DFT results

At the DFT (r2SCAN) level, beryllium replacing nickel in CsCl-type nickel monoaluminide (on 1 of 16 sublattice sites) shows an a of 2.863 Å, a doped-site bond distance d_avg, averaged over the 8 nearest neighbours of 2.496 Å and a change in average atomic volume of -0.088 %.
At the DFT (r2SCAN) level, nickel replacing cobalt (site 1 of 2) in C14 Laves phase NbCo₂ (on 1 of 24 sublattice sites) shows an a of 4.780 Å, a cell parameter along the c axis of 7.931 Å, a doped-site bond distance d_avg, averaged over the 6 nearest neighbours of 2.435 Å and a change in average atomic volume of -0.099 %.
At the DFT (r2SCAN) level, hexagonal Ni₇Sn (P6̄m2, No. 187) shows an a of 5.090 Å and a cell parameter along the c axis of 4.144 Å.
At the DFT (r2SCAN) level, arsenic replacing tin (next to 2 Ge and 2 Si) in triclinic SnGe₄Si (P1, No. 1) (on 1 of 4 sublattice sites) shows an a of 4.066 Å, a b of 7.102 Å, a cell parameter along the c axis of 10.73 Å, a doped-site bond distance d_avg, averaged over the 4 nearest neighbours of 2.517 Å and a change in average atomic volume of -1.126 %.
According to DFT-PBEsol, antimony replacing arsenic in rhombohedral BaSr₈As₆ (R3̄, No. 148) (with 16.7% antimony) has an a of 9.160 Å, a cell parameter along the c axis of 20.50 Å, a doped-site bond distance d_avg, averaged over the 8 nearest neighbours of 3.363 Å and a change in average atomic volume of 3.120 %.
According to DFT (r2SCAN), gamma-lead tetragermanate has an a of 7.365 Å, a b of 11.50 Å and a cell parameter along the c axis of 4.662 Å. In the lab, it shows a = 7.328, b = 11.447 Å (diffraction structure determination, on the paper's own axes).
At the DFT (r2SCAN) level, yttrium replacing lanthanum (12-fold site) in orthorhombic La₂Zn₂Al₃ (Cmcm, No. 63) (with 12.5% yttrium) shows an a of 4.548 Å, a b of 19.40 Å, a cell parameter along the c axis of 7.170 Å, a doped-site bond distance d_avg, averaged over the 12 nearest neighbours of 3.209 Å and a change in average atomic volume of -1.536 %.
At the DFT (r2SCAN) level, a 2D slab of ordered Hf₀.₈Zr₀.₂S₁.₆Te₀.₄ shows an a of 3.729 Å, a b of 32.12 Å and a distance between the outermost atomic planes of 4.057 Å.
At the DFT (r2SCAN) level, boron replacing silicon in orthorhombic ordered Si₀.₅Ge₀.₂₅Sn₀.₂₅ (Fmm2, No. 42) (on 1 of 16 sublattice sites) shows an a of 4.011 Å, a b of 9.577 Å, a cell parameter along the c axis of 10.29 Å, a doped-site bond distance d_avg, averaged over the 4 nearest neighbours of 2.171 Å and a change in average atomic volume of -2.855 %.
According to DFT-PBEsol, In3Te2 (R-3m) has an a of 4.318 Å, a cell parameter along the c axis of 27.57 Å, a density ρ of 6.711 g/cm^3, an average nearest-neighbor distance of 3.053 Å and a shortest interatomic distance of 3.031 Å.
At the DFT (r2SCAN) level, monoclinic strontium sulfite (SrSO₃) (P2₁/m, No. 11) shows an a of 4.432 Å, a b of 5.274 Å, a cell parameter along the c axis of 6.290 Å, a density ρ of 3.939 g/cm^3, an average nearest-neighbor distance of 1.751 Å and a lattice angle β of the conventional cell of 105.9 °. In experiments on SrSO3 (orthorhombic), the density is 3.9 g/cm³.
At the DFT (r2SCAN) level, germanium replacing tin (8-fold site) in tetragonal Sr₂AgSn₅ (I4mm, No. 107) (on 1 of 20 sublattice sites) shows an a of 6.601 Å, a cell parameter along the c axis of 10.86 Å, a doped-site bond distance d_avg, averaged over the 8 nearest neighbours of 3.116 Å and a change in average atomic volume of -0.817 %.
According to hybrid DFT (HSE06), orthorhombic ordered Mg₀.₅Zn₀.₅S (Pnma, No. 62) has an a of 6.366 Å, a b of 3.673 Å, a cell parameter along the c axis of 13.81 Å, a density ρ of 3.164 g/cm^3, an average nearest-neighbor distance of 2.367 Å and a shortest interatomic distance of 2.301 Å.
According to DFT (r2SCAN), P substituting for S (site 3 of 3) in wurtzite-stannite Cu2HgGeS4 (Pmn21) (1 in 16) has an a of 7.721 Å, a b of 6.533 Å, a cell parameter along the c axis of 6.323 Å, a doped-site bond distance d_avg, averaged over the 4 nearest neighbours of 2.290 Å and a change in average atomic volume of 0.175 %.
According to rev-vdW-DF2, Ta substituting for Se (site 1 of 2) in γ-GaSe (R3m) (7.14% Ta) has an a of 3.837 Å, a cell parameter along the c axis of 22.63 Å, a doped-site bond distance d_avg, averaged over the 3 nearest neighbours of 2.661 Å and a change in average atomic volume of -3.479 %.
According to DFT (r2SCAN), nitrogen replacing oxygen (next to 2 Cd, 1 Ga and 1 In) in monoclinic CdInGaO₄ (Cm, No. 8) (on 1 of 16 sublattice sites) has an a of 10.91 Å, a b of 6.167 Å, a cell parameter along the c axis of 6.434 Å, a doped-site bond distance d_avg, averaged over the 4 nearest neighbours of 2.145 Å and a change in average atomic volume of 0.653 %.